Calculated properties

Task: estimate the r²SCAN result for nickel tellurite [Pnma, No. 62].
Answer: theoretical minimum vertical gap between the valence and conduction bands 2.30 eV

Q: What does r²SCAN give for the (11-25) surface of nickel silicide NiSi5 [P-3m1, No. 164] (no spin)?
A: The work function is 5.0 eV.

Q: What does r²SCAN give for ScAlSiO5 [Pmma]?
A: The net magnetization is 0.0 μB/atom.

Q: What does r²SCAN give for the magnesium neptunium ruthenium oxide MgNpRuO6 [Cmm2, No. 35] (remark: the magnetic order is undecided)?
A: The net magnetization is 0.0 μB/atom.

Q: What does r2SCAN+rVV10 give for the cobalt rhodium antimonide Co2RhSb3 [P2/m, No. 10]?
A: The E_f is -0.2 eV/atom.

Q: What does r2SCAN+rVV10 give for the zinc aluminum arsenide Zn3AlAs3 [P3m1, No. 156]?
A: The theoretical E_gap is 0.1 eV.

Q: What does HSE give for the copper nickel oxide CuNi3O4 [I4/mmm, No. 139]?
A: The net magnetization is 0.0 μB/atom.

Q: What does r²SCAN give for Rb6Ba4Ni5Ir5O30 [R-3m, No. 166]?
A: The net magnetization is 0.1 μB/atom.

Q: What does r²SCAN give for the tungsten molybdenum nitride WMo2N [Pmma, No. 51]?
A: The E_f is -0.2 eV/atom.

Task: estimate the r2SCAN+rVV10 result for the cesium rubidium copper fluoride CsRbCu4F12 [P21, No. 4].
Answer: calculated density 4.59 g/cc, energy above the convex hull of competing phases -2 meV per atom and E_coh 3.76 eV/atom

Task: estimate the r²SCAN result for the vanadium palladium germanide VPdGe [I-4m2, No. 119].
Answer: E_f -0.2 eV/atom

Task: estimate the r²SCAN result for La3AgO5 [Pnma].
Answer: calculated density 6.25 g/cc, energy above the convex hull of competing phases 40 meV per atom and E_coh 6.28 eV/atom

Task: estimate the r²SCAN result for La8Be7AlGe4Si4 [P63mc, No. 186].
Answer: atomic volume 21 Å^3/atom

Q: What does r2SCAN+rVV10 give for SnRuTeO7 [C2, No. 5]?
A: The E_f is -1.3 eV/atom.

Q: What does r²SCAN give for the zinc titanium oxide Zn2Ti3O8 [Cmce, No. 64]?
A: The shear modulus μ is 51 GPa and the modulus of elasticity in tension is 136 GPa.

Task: estimate the HSE result for vanadium pentoxide [Cc, No. 9].
Answer: theoretical minimum vertical gap between the valence and conduction bands 3.19 eV
Experiment gives V2O5 (Pmmn) a smallest direct gap of 2.3 eV (powder, diffuse reflectance).

Task: estimate the the RPA on two polymorphs result for zinc silicate-III [Pnma, No. 62].
Answer: RPA correction to the energy relative to the starting structure 0.0 meV per atom and RPA relative energy (starting structure as zero) 0.0 meV per atom

Q: What does r²SCAN give for intermetallic Mg2HfV [I4/mmm, No. 139]?
A: The atomic volume is 20 Å^3/atom.

Q: What does r²SCAN give for Co2NiB2 [C2/m]?
A: The atomic volume is 8 Å^3/atom.

Task: estimate the r²SCAN result for the iron aluminum silicide Fe2Al2Si3 [I4/mmm, No. 139].
Answer: E_f -0.1 eV/atom

Q: What does r²SCAN give for the gallium boride Ga9B4 [C2/m, No. 12] (no spin)?
A: The atomic volume is 16 Å^3/atom.

Q: What does r²SCAN give for the palladium rhodium selenide Pd7RhSe8 [P-4, No. 81]?
A: The site magnetic moment (max.) is 0.68 μ_B, the μ_0M_s is 0.00 T, the magnitude of the spin polarisation of the Fermi-level density of states is 0.00 % and the energy change from FM to the most stable non-FM ordering is -8 meV per magnetic atom.

Q: What does r²SCAN give for RhHfO2(BO3) [Pna21, No. 33]?
A: The calculated density is 7.93 g/cc, the energy above the convex hull of competing phases is 38 meV per atom and the E_coh is 6.51 eV/atom.

Task: estimate the r²SCAN result for Li2RhGeO6 [Pnn2].
Answer: bulk modulus B0 124 GPa

Q: What does r²SCAN give for the rhenium manganese germanide ReMnGe2 [C2/m, No. 12]?
A: The E_f is 0.0 eV/atom.

Task: estimate the r²SCAN result for the cesium iron molybdenum oxide CsFeMoO5 [Pnma, No. 62].
Answer: bulk modulus B0 23 GPa

Task: estimate the r²SCAN result for the beryllium rhenium nitride BeReN3 [C2/m, No. 12].
Answer: net magnetization 0.0 μB/atom

Task: estimate the r²SCAN result for La2FeTiSiN3 [P4/nmm, No. 129] (no spin).
Answer: calculated density 6.06 g/cc, E_coh 5.84 eV/atom and density of states at the Fermi energy 0.288 per eV per atom

Q: What does r²SCAN give for the calcium palladium carbide CaPd5C3 [P4/mmm, No. 123]?
A: The net magnetization is 0.0 μB/atom.

Q: What does r²SCAN give for the manganese palladium hydride MnPd4H [P4/mmm, No. 123] (remark: the magnetic order is undecided)?
A: The net magnetization is 0.0 μB/atom.

Q: What does r²SCAN give for the yttrium gallium oxide YGaO3 [I41/a, No. 88] (no spin)?
A: The calculated density is 5.61 g/cc and the E_coh is 6.12 eV/atom.

Task: estimate the r²SCAN result for the vanadium molybdenum carbide V2Mo2C3 [C2/m, No. 12].
Answer: shear modulus μ 166 GPa and modulus of elasticity in tension 409 GPa